GGA-PBEsol predicts that tetragonal Nb7 Ta1 (I4/mmm) (remark: without LO-TO splitting) has a top zone-centre optical mode of 219 cm⁻¹.

TM predicts that tetragonal Al1 In2 Ir3 (P4/mmm) ((001) plane strained biaxially by +3.6%, remaining dimensions unchanged) has a DOS near E_F (about ±0.2 eV) of 0.345 states/eV per atom, a strain energy of 53.27 meV per atom and an average in-plane stress (σ_xx + σ_yy)/2 (tensile > 0) of 14.13 GPa.

GGA-PBEsol gives monoclinic Ag1 Al6 Cu1 Ti4 (C2/m) an atomic volume of 15.3 A^3/atom.

TM predicts that tetragonal Rh2 Sn2 Sr1 (I4/mmm) has a DOS near E_F (about ±0.2 eV) of 0.395 states/eV per atom.

LDA gives trigonal C4 Si1 Ta2 W1 (P3m1) ((0001) plane strained biaxially by +1.6%, remaining dimensions unchanged) a calculated bandgap energy of 0.00 eV.

HSE06+D3(BJ) gives monoclinic S1 Se1 W1 (Cm) an atomic volume of 17.9 A^3/atom.

SevenNet-0 (machine-learned potential) gives BeCdZn2Te4 (R3m) a ΔH_f of -0.42 eV/atom.

evGW0@r2SCAN gives cubic Mg1 Rh1 Ti1 Tl1 (F-43m) a calculated bandgap energy of 0.81 eV.

In the lab, Se1 Sr1 (NaCl structure, Fm-3m) shows a smallest direct gap of 4.47 eV (2 K, at X). GW (G₀W₀@HSE06) predicts that rhombohedral Se1 Sr1 (R3m) has a calculated lowest direct bandgap of 4.125 eV.

MN12-L predicts that LaRhP (I41md) (-2.4% uniaxial strain along [110]) has a DOS near E_F (about ±0.2 eV) of 0.479 states/eV per atom.

AM05 predicts that cubic Cr1 Ir3 (Pm-3m) has an atomic volume of 13.4 A^3/atom.

HSE predicts that orthorhombic Au2 K2 Mg1 Se4 Zn1 (C222) has a ΔH_f of -0.93 eV/atom.

PET-OMat-S+D3(BJ) (machine-learned potential) gives tetragonal B7 N5 P2 (I-4m2) (under 10 GPa pressure) an average lattice thermal conductivity at 300 K of 201.0 W/mK, an in-plane (⊥ c) lattice thermal conductivity at 300 K of 252.2 W/mK and a direction-averaged lattice contribution to the thermal conductivity at 300 K with every element isotopically pure of 231.3 W/mK.

In the lab, As1 Cu1 Mn1 (tetragonal Cu2Sb type, P4/nmm) shows an ordered moment of 3.6 μB (film, for Mn, 300 K, neutron diffraction). PBEsol+SOC gives tetragonal As1 Cu1 Mn1 (P4/nmm) (remark: not the ground state) a DOS near E_F (about ±0.2 eV) of 0.644 states/eV per atom, a largest local magnetic moment (spin contribution) of 2.784 μ_B and a max. abs. orbital moment on a single atom of 0.015 μ_B.

r²SCAN predicts that monoclinic C1 Fe2 Si2 Y2 (C2/m) (under 6 GPa pressure) has an atomic volume of 14.7 A^3/atom.

GGA-PBEsol gives cubic Hg1 Mg3 S4 (P-43m) a static ε_r of 8.8.

HSE gives trigonal Bi1 K3 O9 Ta2 (P-3m1) (under biaxial strain of +2.25% in the (0001) plane) (remark: without LO-TO splitting) a top zone-centre optical mode of 854 cm⁻¹.

HSE predicts that rhombohedral Ge5 S1 Te4 (R3m) (remark: without LO-TO splitting) has a top zone-centre optical mode of 298 cm⁻¹.

r2SCAN-L gives orthorhombic Se2 Si1 (C222_1) a calculated lowest direct bandgap of 2.094 eV.

PBEsol+D3 predicts that MgCdZnO3 (P3m1) (at 15 GPa) has a calculated lowest direct bandgap of 0.588 eV.

TM gives tetragonal Mo3 Nb1 (P4/mmm) (remark: doubtful) a Fermi-surface average of v_F of 6.690 10⁵ m/s.

SevenNet-0 (machine-learned potential) gives orthorhombic As2 Ga3 In1 P2 (Amm2) a ΔH_f of -0.33 eV/atom.

GGA-PBEsol predicts that rhombohedral Cd2 Hg1 S2 Se1 (R3m) has a Voigt–Reuss–Hill shear modulus of 15.75 GPa, a Hill Young's modulus E_H of 43.29 GPa, a single-crystal elastic constant C11 of 79.71 GPa, a single-crystal elastic constant C12 of 49.15 GPa, a single-crystal elastic constant C13 of 42.07 GPa and a single-crystal elastic constant C33 of 89.50 GPa.

r²SCAN predicts that orthorhombic Cu3 Mo1 N4 (Pmn2_1) has a ΔH_f of 0.28 eV/atom.